Computed values

r2SCAN meta-GGA gives GaAgSiO4 in R3c a ΔEf of -2.01 eV atom⁻¹.
HSEsol gives La2SeS2 in P-3m1 a ΔEf of -2.40 eV atom⁻¹.
HSE06 hybrid DFT gives Bi2Mn2Ba in P-3m1 a computed direct gap Eg^dir of 0.98 eV.
r2SCAN meta-GGA gives Cu3SI2 in Imm2 a bulk modulus B of 52 GPa.
In experiments on Mn2Na3SbO6 (C2/m), the volume is 11.72 Å³/atom (298 K, diffraction). r²SCAN+U gives Mn2Na3SbO6 in C2/m an atomic volume of 11.7 Å^3/atom.
r2SCAN meta-GGA gives GaCo4Ge3 in R3 a mean imaginary relative permittivity ε″ due to interband transitions in the 800–2500 nm range of 16.6, a spectrally averaged (700–1350 nm) volume-normalised absorption of a small nanosphere in water of 2.57 μm² per μm³ and a spectrally averaged (400–700 nm) volume-normalised absorption of a small nanosphere in water of 12.2 μm² per μm³.
r²SCAN+U predicts that VNb4CaO12 in P1 has an atomic volume of 12.8 Å^3/atom.
r2SCAN meta-GGA gives Cd3Ti4 in I4/mmm a volumetric mass density of 6.78 g/cc, an E_compound − E_competing phases of 2 meV/atom, an E_coh per atom of 3.21 eV atom⁻¹ and a total DOS at the Fermi energy of 0.58 per eV per atom.
r²SCAN+rVV10 gives AlNd3Se6 in Cmc2_1 (remark: 4f moments left out) a total magnetic moment per atom of 0.00 Bohr magnetons per atom.
r2SCAN meta-GGA gives NaBa4Cd3 in P4/mmm a bulk modulus B of 15 GPa.
r2SCAN meta-GGA predicts that Sc6Sb5Te in C2/m has a G-modulus of 43 GPa and a modulus of elasticity of 107 GPa.
r2SCAN meta-GGA gives Al4Mg8La in I4/mmm a volumetric mass density of 2.62 g/cc, an E_compound − E_competing phases of 28 meV/atom, an E_coh per atom of 2.58 eV atom⁻¹ and a total DOS at the Fermi energy of 0.38 per eV per atom.